[r²SCAN] YBO3 in P-1: bulk modulus K = 114 GPa [expt.: YBO3 (monoclinic pseudo-vaterite, C2/c): bulk modulus = 164 GPa (high-pressure powder XRD)]
[r²SCAN] HfRhPdZn in F-43m: number of 3d electrons per zinc atom in filled states = 10, occupied Zn 3d band centre relative to EF = -7.41 eV
[r²SCAN] La₂Cu₅Ge₃ in Ibam, orthorhombic: mean Bader charge on lanthanum atoms = 1.56 e, mean Bader charge on copper atoms = -0.27 e, mean Bader charge on germanium atoms = -0.58 e
[r²SCAN] ScTi₂Al₃ in Imma, orthorhombic: bulk modulus K = 101 GPa